Simulation summary

| compound | symmetry | case | lab value | theory | average volume per atom [Å^3/atom] |
|---|---|---|---|---|---|
| TiGeC$_2$ | No. 186 | +1.6% isotropic strain within the (0001) plane | - | PET-OMat-S+D3(BJ) (machine-learned potential) | 12.9 |
| La$_3$Ni$_{13}$C$_2$ | No. 191 | - | - | DFT-PBE | 13.4 |
| SnZnSe$_2$ | No. 166 | - | - | DFT-PBEsol | 22.2 |
| PbCdSnH$_2$ | No. 156 | - | - | DFT-r2SCAN | 20.3 |
| LiCuF$_2$ | No. 123 | - | - | DFT-PBE | 11.1 |
| NbRuNiSi$_2$ | No. 119 | - | - | PET-OMat-S (machine-learned potential) | 14.1 |
| h-boron nitride | No. 194 | ε_[1-100] = -1%, uniaxial | unstrained BN (P63/mmc): volume 9.04 Å³/atom (diffraction) | GFN1-xTB (tight binding) | 9.1 |
| columbium carbide | No. 186 | at 10 GPa | NbC (Fm-3m) at ambient pressure: volume 11.16 Å³/atom (diffraction) | PET-OMat-S (machine-learned potential) | 12.4 |